First-principles data

Crystal; Space group; Case; lab value; Functional; Remark; Result
F⁺ fragment ion production via e⁻ + IrF3Cl → IrF2Cl + F⁺ + 2e⁻ in the gas phase; -; -; -; r2SCAN-D4//ωB97X-D3(BJ); not checked against measurements; thermochemical onset at 0 K 21.47 eV
aqueous Si–N bond cleavage by OH⁻ at a SiF-NH corner site of the Si4(NH)6 cage model of silicon nitride (other corners H-terminated); -; 3 extra explicit H2O, [etchant] = 1 M, associative pathway; -; ωB97M-V/C-PCM//B3LYP-D4; this method missed its lab check; relative Gibbs energy of the post-reaction complex (25 °C, separated reactants as zero) -114.3 kJ mol⁻¹
In on Ti's site in amorphous Ti42C17N41; -; mean over sites; -; r²SCAN; "not checked against measurements; a learned potential made the glass; some hops differ from the host atom's; some hops end in hardly any well; sites were chosen for an easy hop of the host's atom"; ΔQ relative to Ti self-diffusion (ΔE_m − E_b, vacancy mechanism, E_b > 0 for attraction) -1.62 eV
electron-attachment-induced CO loss from gas-phase IrBr(CO) giving IrBr⁻; -; -; -; r2SCAN-D4//ωB97X-D3(BJ); "not checked against measurements; a ground state's spin is unsure"; thermochemical onset at 0 K 0.87 eV
ThCr2Si2-type YIr2Si2; -; -; a = 4.048 Å (ThCr2Si2-type (low-temperature polymorph), 300 K, powder XRD); RPBE; -; "lattice parameter a 4.1005 Å; c lattice constant 10.0376 Å"
β-Ga2O3; C2/m; P at the O position, charge 0, spin 1/2, on the O site with 3 Ga at a mean 1.91 Å, about Cs symmetry, nucleus: O with 4 Ga at 1.85 to 2.18 Å, 2.89 Å from the atom with the most spin; -; r2SCAN on HSE06 geometries; "this charge is never the stable one; in a test radical the isotropic part was over 25% off the all-electron value"; "¹⁷O isotropic hyperfine coupling constant -15.4 MHz; ¹⁷O dipolar hyperfine coupling T (A∥ = a_iso + 2T) -3.99 MHz"
vanadium–zirconium neutral-atom pair in isolation; -; head-on approach along the lowest potential curve found, at the stated c.m. energy; -; scalar-relativistic LDA; not checked against measurements; "distance of closest approach at 1 eV 1.526 Å; distance of closest approach at 3 eV 1.483 Å; distance of closest approach at 10 eV 1.378 Å; distance of closest approach at 30 eV 1.224 Å; distance of closest approach at 100 eV 1.007 Å; distance of closest approach at 300 eV 0.798 Å"
clean Ge(001)-(2×1); -; "reaction C2H4(g) → C2H4* (addition to dangling bonds; one C atom bonds to each site) at the two atoms of one dimer (bare Ge and bare Ge), lateral cell area of 2.56 nm²"; -; r2SCAN+rVV10; -; "zero-point energy correction to the activation energy from the adsorbed state -0.02 eV; ZPE(TS) − ZPE(separated reactants) 0.05 eV; zero-point energy correction to the adsorption energy before reaction 0.06 eV; zero-point energy correction to the reaction energy from the separated reactants to the product 0.09 eV"
ZrO2:Sc (Pca2₁, 6.25% cation-site substitution, 1.56% of O sites vacant for charge balance); -; one Zr30Sc2O63 quasi-random supercell as a single-domain (001) film, equibiaxial strain of -2%, Voigt axes set with 1 on the long axis and 3 on the polarization vector counted from the fluorite structure; -; PBEsol; "not checked against measurements; functionals disagree widely"; piezoelectric strain coefficient d33,f of a clamped thin film, normal to the film plane -1.75 pm/V
otherwise clean GaN(10-10); -; "band of the antisymmetric Ga-N stretch of NH bonded to three Ga (mixed with the skeletal bend at NH bonded to three Ga; one mode per cell) at the reacting site before the step H* + H* → H2(g) (at two bonded surface atoms (Ga-H and N-H)), A_cell = 1.3 nm²"; -; rev-vdW-DF2; "not checked against measurements; less sure, as it couples to atoms that were held"; I_IR per cell (E ⊥ surface) 0.1 km/mol
amorphous Al2O3 with 7.2×10¹⁴ OH/cm²; -; "reaction C5H10F3OSi* + H* → C5H11F3OSi at a full inhibitor layer of (dimethylamino)dimethyl(3,3,3-trifluoropropyl)silane (bound by SiMe2(C2H4CF3)(NMe2) + H* → SiC5H10F3* + C2H7N; 1.8 per nm²), slab cell with a surface area of 1.11 nm²"; -; transition-state theory on optB88-vdW//r2SCAN+rVV10; "r2SCAN+rVV10 missed its lab check on layers' densities and losses; one patch of a glass that a learned potential made; the slab has a lower form"; "Arrhenius E_a,fwd at 250 °C 1.21 eV; decadic logarithm of the rate constant for the forward step in s⁻¹ at 250 °C 0.8; E_A (Arrhenius) for volatile product desorption at 250 °C 1.47 eV; log10 of the first-order rate constant for desorption of the gaseous product in s⁻¹ at 250 °C 5.5"
La_Ba at the 180° (100) domain wall in tetragonal BaTiO3; -; epitaxially strained to SrTiO3 (a and b fixed), charge state q = +1, defect at fractional coordinates (0, 0, 0) of the non-polar parent cell, one defect per 65 Å² of wall, planar wall motion; -; HSE06 on r2SCAN+rVV10 geometries; "not checked against measurements; the defect partly reverses its neighbours; uncorrected for its images' field, which can attract the wall; may not be converged with the cell's length"; "energy barrier for the domain wall to step through the defect in the easier direction 0.289 eV; energy barrier for the domain wall to step through the defect in the harder direction 0.407 eV; highest overall energy barrier for domain-wall motion past the defect in the easier direction 0.414 eV; highest overall energy barrier for domain-wall motion past the defect in the harder direction 0.415 eV"
methylated amorphous SiO2 (a model of SiOCH), with 2.8 Si-CH3 and 1.4 OH per nm²; -; "reaction C2H3O2* + NH3 → AcOH + NH2* at a full inhibitor layer of acetic acid (bound by AcOH + OH* → C2H3O2* + H2O; 0.7 per nm²), 1.45 nm² cell"; -; HSE06-D3(BJ)//r2SCAN+rVV10; "r2SCAN+rVV10 missed its lab check on layers' densities and losses; one patch of a glass that a learned potential made; the slab may have a lower form"; "barrier height measured from the adsorbed state 0.68 eV; apparent barrier (transition state vs. separated reactants) 0.33 eV; ΔE_rxn (separated reactants → adsorbed products) -0.15 eV; reaction energy to the fully separated products, referenced to the separated reactants 0.38 eV; E_des of the gaseous product 0.53 eV"
a free-standing (-101) film of 8 cation layers cut from monoclinic (P21/c) HfO2; -; with 3 HCl taken up on each face per 35 Å² cell; -; r2SCAN+rVV10; not checked against measurements; "CN_eff (cation layer 1 from the surface, two-face average) 6.4; CN_eff (cation layer 2 from the surface, two-face average) 6.8; CN_eff (cation layer 3 from the surface, two-face average) 6.7; CN_eff (cation layer 4 from the surface, two-face average) 6.7"
CHC-covered Al-terminated θ-CuAl2(001); -; lateral cell area: 1.46 nm²; -; optB88-vdW//rev-vdW-DF2; "not checked against measurements; the surface itself rearranges; lies above a mixture of thinner and denser layers in rev-vdW-DF2; may be far too high, as forms that rebuild the surface were set aside; the thin slab's top layer has slid"; mean energy of formation per adsorbate from CH4(g) and H2(g) at 6.8 per nm² 3.33 eV
InGaZnO4 quenched into the amorphous state at 270 K ps⁻¹; -; "O atom (bonded to 2 In and 1 Ga; 2.95 Å from the defect) at an O vacancy holding two H (charge 0; as two H on metals; the missing O was bonded to 2 In and 2 Zn; nearest metals Zn at 1.8 Å, Zn at 2.0 Å, In at 2.2 Å, Ga at 3.4 Å and Ga at 3.5 Å)"; -; HSE06 on r2SCAN geometries; "such values missed their lab check; a learned potential made the glass; includes a lasting rearrangement of the glass"; ¹⁷O quadrupolar coupling constant C_Q 4.93 MHz
CH2CHCHC* → CHCHCHC* + H* on Ru(0001); -; -; -; harmonic transition-state theory on RPBE//rev-vdW-DF2; -; "log10 of the forward rate constant in s⁻¹ at 200 °C 9.5; log10 of the forward rate constant in s⁻¹ at 300 °C 10.1; log10 of the forward rate constant in s⁻¹ at 400 °C 10.5; log₁₀(k_−1/s⁻¹), reverse step, per site with θ = 1 for each reacting adsorbate, T = 300 °C 6.4"
antipolar orthorhombic (Pbca) ZrO2 with Sn on 6.25% of the cation sites; -; stress-free, one quasi-random Zr30Sn2O64 cell; -; LDA; not checked against measurements; "min(a_pc, b_pc, c_pc) 4.986 Å; b_pc (a_pc ≤ b_pc ≤ c_pc) 5.030 Å; largest of the three pseudocubic cell lengths 5.208 Å"
wurtzite AlN; P63mc; Zr at the Al position, direction-averaged, q = +1, n_def = 1e20 cm⁻³, carrier-phonon scattering not included; -; r2SCAN + T-matrix and Boltzmann transport; "this method missed its lab check on dopants that give free carriers; the defect's scattering is probably a little low"; "k_L (T = 200 K) 198 W/(m·K); k_L (T = 400 K) 111 W/(m·K); k_L (T = 600 K) 79.3 W/(m·K)"
the gas-phase dissociative electron attachment e⁻ + SiH2(OSiH3) → SiH(OSiH3) + H⁻; -; -; -; r2SCAN-D4//ωB97X-D3(BJ); not checked against measurements; thermochemical onset at 0 K 2.01 eV
adjacent V_Mo–H_ad pair in a free-standing 2H-MoSe2 monolayer; -; -; -; HSE06; such sites, shapes and spins missed their lab check; "out-of-plane height of H above the monolayer's outer atomic plane in the -2 charge state 1.14 Å; Bader charge of H for the defect in charge state -2 -0.12 e"
gas-phase silylation reaction AlH(CH3)2 + SiHCl3 → Al(SiCl3)(CH3)2 + H2; -; -; -; r2SCAN-D4//ωB97X-D3(BJ); not checked against measurements; H(products) − H(reactants) at 298 K -7.9 kJ mol⁻¹
clean Si(100)-p(2×2) surface with asymmetric dimers; -; "Mo atom (in C5MoO5; bonded to 5 C, and to Si of the surface) of reacted Mo(CO)6 (split into C5MoO5 (on Si) and CO (on Si)), surface concentration Γ = 0.85 nm⁻²"; -; r2SCAN+rVV10; other products may be lower; "shortest Mo–C bond length 1.94 Å; longest Mo–C bond length 2.10 Å; distance from adsorbate Mo to the bonded surface Si atom 2.64 Å; vertical offset Δz from the highest non-H atom of the pre-adsorption surface 2.2 Å"
short-circuited WN(0001)/GaN(0001)/WN(0001) capacitor with a wurtzite film and N-terminated electrodes; -; 8 cation planes thick, NiAs-type WN strained to fit the film, abrupt single-domain model, at the interface that the polarization points away from; -; r2SCAN+rVV10; "not checked against measurements; an electrode reconstructed"; "areal number density of film N to electrode W contacts 7.6 per nm²; shortest N(film)–W(electrode) distance 2.07 Å; avg. contact length, film N to electrode W 2.07 Å; areal number density of film Ga to electrode W contacts 11.4 per nm²; shortest Ga(film)–W(electrode) distance 2.62 Å; avg. contact length, film Ga to electrode W 3.07 Å"
gaseous GaF3(OMe2); -; name: (dimethyl ether)trifluorogallium; -; binary-encounter-Bethe (BEB) theory on Hartree-Fock orbitals with an ωB97M-V threshold; not checked against measurements; "total cross section for ionization by electron impact at 200 eV 10.4 Å²; total cross section for ionization by electron impact at 500 eV 6.85 Å²; total cross section for ionization by electron impact at 1000 eV 4.39 Å²"
elementary step COOH* → CO2* + H* on O-covered Mo(110) with 10.7 preadsorbed O atoms per nm²; -; lateral cell area: 1.12 nm²; -; harmonic transition-state theory on rev-vdW-DF2; "this method missed its lab check on clean surfaces' barriers; the layer rearranges into a lower form than its reference; the layer has a lower arrangement that the search missed; the barrier may be far too high, as the path may not begin at the reactant's lowest pose; the layer rearranges into a higher form than its reference, and a lower one may exist"; log₁₀(k_−1/s⁻¹), reverse step, per site with θ = 1 for each reacting adsorbate, T = 300 °C 2.0
gaseous NO3⁺; -; triplet, in loosely held pieces, cation of: the neutral radical of the nitrato ligand; -; ωB97X-D3(BJ); -; minimum internuclear distance r_min(N–O) 1.111 Å
a-Ga-Zn-O (cation ratio Ga:Zn = 1:5); -; "O atom (bonded to 2 Ga and 2 Zn; 3.59 Å from the defect) at interstitial H (charge +1; as a hydroxyl; nearest metals Zn at 2.6 Å, Zn at 2.7 Å, Zn at 2.8 Å, Zn at 3.0 Å and Zn at 3.0 Å)"; -; r²SCAN; "such values missed their lab check; a learned potential made the glass; includes a lasting rearrangement of the glass"; "¹⁷O quadrupolar coupling constant C_Q -1.22 MHz; η_Q 0.88"
reaction Ir(CH2CHCHCH2)(Cp)* + O* → Ir(CH2CHCCH2)(Cp)* + OH* on Ir(211); -; -; -; r2SCAN+rVV10//rev-vdW-DF2; this method puts whole depositions too far uphill; Δ_rE for separately adsorbed species -1.07 eV
monoclinic Hf0.5Zr0.5O2 of space group P21/c doped with Sc at a 6.25% cation-site fraction and F at a 3.12% anion-site fraction; -; fully relaxed, single Hf15Zr15Sc2O62F2 SQS; -; r2SCAN+rVV10; not checked against measurements; relative energy (polar Pca2_1 phase = 0) -37.0 meV per formula unit
amorphous mixed oxide of indium, gallium and zinc in the atomic proportions 5:1:3; -; "O atom (bonded to 3 In and 1 Zn; 3.70 Å from the defect) at interstitial H (charge -1; as H on metal; nearest metals In at 2.0 Å, In at 2.0 Å, Zn at 2.4 Å, Zn at 2.8 Å and In at 3.6 Å)"; -; HSE06 on r2SCAN geometries; "such values missed their lab check; a learned potential made the glass; usually not the lowest form at this charge; the sign means little, as η is near 1"; ¹⁷O quadrupolar coupling constant C_Q -2.40 MHz
loss of a C atom from COH* to the Al/Ni-terminated NiAl(110) surface, leaving OH* + C*; -; -; -; harmonic transition-state theory on RPBE//rev-vdW-DF2; -; "log10 of the forward rate constant in s⁻¹ at 200 °C 7.4; log10 of the forward rate constant in s⁻¹ at 300 °C 8.3; log10 of the forward rate constant in s⁻¹ at 400 °C 8.9; log₁₀(k_−1/s⁻¹), reverse step, per site with θ = 1 for each reacting adsorbate, T = 300 °C 2.5"